First-principles data

| crystal | space group | measured | theory | volume [Å³/atom] |
|---|---|---|---|---|
| CuN3 | I41/a | - | OFR2 | 11.4 |
| clinopyroxene CaMgSi2O6 | - | volume = 10.98 Å³/atom (diffraction) | r2SCAN | 11.0 |
| Cs2SO4 | Pnma | volume = 20.13 Å³/atom (diffraction) | optB86b-vdW | 19.9 |
| ZrIr | Pm-3m | volume = 18.26 Å³/atom (diffraction) | r2SCAN0 | 17.9 |
| orthorhombic As2O5 | - | volume = 12.07 Å³/atom (diffraction) | SCAN | 12.2 |
| hexagonal Na3Sb | P63/mmc | volume = 29.48 Å³/atom (diffraction) | PBEsol | 28.9 |
| orthorhombic BeBr2 | Ibam | volume = 26.77 Å³/atom (diffraction) | PBE | 36.0 |
| monoclinic CuMnO2 | - | volume = 11.38 Å³/atom (diffraction) | SCAN | 11.4 |